Simulation summary

PET-OMat-S (machine-learned potential) predicts that MgCoTi2O6 in R3 has an average volume per atom of 10.6 Å3/atom.
r²SCAN predicts that Ni2ZnGe in Fm-3m (at 3 GPa) has an average volume per atom of 11.6 Å3/atom.
GGA-PBE predicts that B1 C1 V2 in P4/mmm has an average volume per atom of 9.4 Å3/atom.
LDA+U gives cubic CsLiMoO4 an average volume per atom of 20.1 Å3/atom.
Measurements on GeO2 (P42/mnm) find a volume of 9.21 Å³/atom (diffraction). r²SCAN predicts that alpha-cristobalite GeO2 in P41212 has an average volume per atom of 14.7 Å3/atom.
PET-OMat-S (machine-learned potential) gives Ca2 La1 Li1 O12 Ti4 in I4/mmm (at 16 GPa) an average volume per atom of 10.9 Å3/atom.
GGA-PBE predicts that intermetallic Fe2Ni in I4/mmm (-1.6% biaxial strain in the (001) plane) has an average volume per atom of 11.2 Å3/atom.
In experiments on AlAs (F-43m), the volume is 22.67 Å³/atom (diffraction). GGA-PBEsol predicts that wurtzite AlAs in P63mc has an average volume per atom of 23.0 Å3/atom.
r²SCAN predicts that Hf3Zr3C4 (hafnium zirconium carbide) in P3m1 has an average volume per atom of 15.4 Å3/atom.
r²SCAN predicts that Si2GeN4 in P1 has an average volume per atom of 11.1 Å3/atom.
GGA-PBE predicts that C1 N1 Nb1 Ta1 in Pmm2 has an average volume per atom of 11.2 Å3/atom.
GGA-PBEsol gives CoPtPd2Si4 (cobalt platinum palladium silicide) in Pm (+2% uniaxial strain along [010]) an average volume per atom of 13.9 Å3/atom.
r²SCAN gives VNb3N4 (vanadium niobium nitride) in R-3m an average volume per atom of 10.2 Å3/atom.
GGA-PBE predicts that MgCdZn2O4 (magnesium cadmium zinc oxide) in Cm (+2% biaxial strain in the (001) plane) has an average volume per atom of 13.6 Å3/atom.
PBE+U predicts that EuYGaSi3 in Pnma has an average volume per atom of 21.5 Å3/atom.
PBEsol+D3 gives MgSnAs2 (magnesium tin arsenide) in P3m1 an average volume per atom of 26.8 Å3/atom.
Experimentally, unstrained NaGa4 (I4/mmm) has a volume of 19.96 Å³/atom (diffraction). AM05 predicts that intermetallic NaGa4 in I4/mmm (+1% uniaxial strain along [001]) has an average volume per atom of 19.9 Å3/atom.
r2SCAN+D3(BJ) gives Ga4 In4 S1 Se7 in Pm an average volume per atom of 26.6 Å3/atom.
PET-OMat-S (machine-learned potential) predicts that intermetallic Fe3In2 in R-3m has an average volume per atom of 16.1 Å3/atom.
LDA gives Si1 Ti1 in Fm-3m (-0.5% biaxial strain in the (001) plane) an average volume per atom of 15.4 Å3/atom.
Experiment gives CoPt (P4/mmm) a volume of 13.34 Å³/atom (diffraction). GGA-PBEsol predicts that L11 CoPt in R-3m (spins alternating (11-20) planes) has an average volume per atom of 13.0 Å3/atom.
In experiments on unstrained SiO2 (P6222), the volume is 13.23 Å³/atom (diffraction). Vashishta (force field) predicts that SiO2 in P6222 (+0.5% biaxial strain in the (0001) plane) has an average volume per atom of 13.4 Å3/atom.
rSCAN gives MgSnCSe in R3m (-2.4% uniaxial strain along [11-20]) an average volume per atom of 21.6 Å3/atom.
rigid-ion Morse (force field) predicts that Mg2Zn3O5 (magnesium zinc oxide) in Imm2 (+3.6% biaxial strain in the (010) plane) has an average volume per atom of 12.3 Å3/atom.